Computed values

compound; symmetry; system; experiment; functional; remark; vacuum work function [eV]
monoclinic Co₃Se₄(001) slab; -; 10.6 Å film; -; LDA; doubtful; 5.1
TaPbSe₂(112̄0) slab; P6̄m2; 5.1 Å film; -; LDA; -; 4.7
TiV₄Si₃(101) slab; I4/mcm; 8.5 Å film; -; r2SCAN; -; 4.3
Ni₂GeSi(010) slab; P2₁/m; 6.7 Å film; -; PBE; -; 4.7
AlB2-type CrB₂(112̄0) slab; -; 5.9 Å film; CrB2 (P6/mmm): work function = 3.36 eV (thermionic constant term, thermionic emission); PBEsol; -; 5.6
Zr₂N₂ClBr; -; Ta(Zr) (site 1 of 2) in a sheet, 1 in 8; -; HSEsol; doubtful; 4.5
LaCu₂Si₂(100) slab; I4/mmm; 8.2 Å film; -; PBE; -; 3.8
MgTiAgTl; -; (110) film, about 10 Å thick, with Pb for the outermost Tl; -; PBE; -; 4.0
HfReSi; P-62m; (10-10) surface, 12.0 Å film; -; r2SCAN; -; 4.3
Ta₂CSe(112̄0) slab; P6̄m2; 9.5 Å film; -; PBE; -; 4.0
dhcp Pd; P63/mmc; (10-10) surface, 9.5 Å film; Pd (Fm-3m): work function = 4.99 eV (value at 0 K, vacuum thermionic emission); PBEsol; -; 5.3
InGaN₂(112̄0) slab; R3̄m; 7.8 Å film; -; PBE; -; 4.5
Sr₂N(112̄0) slab; R3̄m; 5.7 Å film; -; r2SCAN+D3(BJ); -; 2.3
tolbachite (CuCl₂); -; free-standing 2D crystal, 3 layers; -; LDA; doubtful; 6.8
Ce₂TeI₂; R3̄m; free-standing 2D crystal, 1 layer; -; PBE+D3(BJ); -; 3.8
MnPS₃; C2/m; free-standing 2D crystal, 1 layer; MnPS3 (layered MPS3 structure, C2/m): work function = 5.45 eV (few layers, 13 layers, (001) face, ARPES secondary electron cutoff); PBE; not the ground state; 5.2